ordered Mg₀.₆Zn₀.₄S₀.₄Te₀.₆ (#44)
functional: PET-MAD-S 1.6 (machine-learned potential)
lowest zone-center optical phonon frequency (negative if imaginary): 36.56 1/cm

Fe₆Ta₇ (#166)
functional: WC
mean density of states in a window of roughly ±0.4 eV centred on E_F: 0.999 states/eV per atom
spin polarization around the Fermi energy: -8.03 %
maximum atom-resolved spin moment: 1.545 μ_B

zincblende aluminium nitride, at 9 GPa
functional: GGA-PBEsol
volume: 10.1 Å3/atom
experiment: AlN (P63mc) at ambient pressure: volume 10.43 Å³/atom (diffraction)

NaCsFrSb (#164)
functional: GGA-PBEsol
remark: without LO-TO splitting
maximum zone-center phonon frequency (no LO-TO splitting): 133 1/cm

ZnFe₂RuC (#123), at 10 GPa
functional: TM
volume: 10.9 Å3/atom

PtLaSbO₆ (#149)
functional: revM06
calculated band gap: 6.47 eV

PuNi3 (R-3m)
functional: r²SCAN
mean density of states in a window of roughly ±0.4 eV centred on E_F: 1.385 states/eV per atom
spin polarization around the Fermi energy: 63.20 %
maximum atom-resolved spin moment: 5.062 μ_B

CdSnSeTe (P63mc)
functional: HSE
calculated smallest valence-to-conduction band gap at the same k-point: 0.818 eV
reciprocal of the direction-averaged inverse hole effective mass: 0.299 m_e

ordered HgSnS₀.₅Te₁.₅ (#47)
functional: PET-OMAD-S (machine-learned potential)
volume: 27.0 Å3/atom

TaW7 (P4/mmm)
functional: N12
volume: 15.9 Å3/atom

Mo₅Nb₂ (#139)
functional: r²SCAN
lattice parameter a: 3.186 Å
length of lattice vector c: 22.40 Å
density ρ: 9.721 g cm⁻³
mean NN distance: 2.744 Å
shortest Nb nearest-neighbour distance: 2.775 Å
distance from Nb to its farthest first-shell neighbor: 2.797 Å

In3GaS4 (Cm), -1% biaxial strain in the (100) plane
functional: r2SCAN+D3(BJ)
distance from In to its farthest first-shell neighbor: 2.765 Å
out-of-plane strain normal to (100): 0.661 %

SnPb₄S₂Se₃ (#166)
functional: PET-OMat-S (machine-learned potential)
formation energy per atom: -0.53 eV per atom

ZrLuSi₂ (#38)
functional: HSEsol
remark: doubtful: differences from other cells or methods may come from unequal k-meshes, smearings or other settings
mean density of states in a window of roughly ±0.2 eV centred on E_F: 0.322 states/eV per atom

ordered LuAs₀.₂₅P₀.₇₅ (#221)
functional: r²SCAN
polycrystalline shear modulus in the Voigt-Reuss-Hill approximation: 71.02 GPa
E_Hill: 169.5 GPa
elastic modulus C11: 221.1 GPa
elastic modulus C12: 27.70 GPa
elastic modulus C44: 57.66 GPa
Hill-averaged Poisson ratio: 0.194

Pd₂CoTi₂Si₄ (#164)
functional: GGA-PBEsol
remark: without LO-TO splitting
maximum zone-center phonon frequency (no LO-TO splitting): 331 1/cm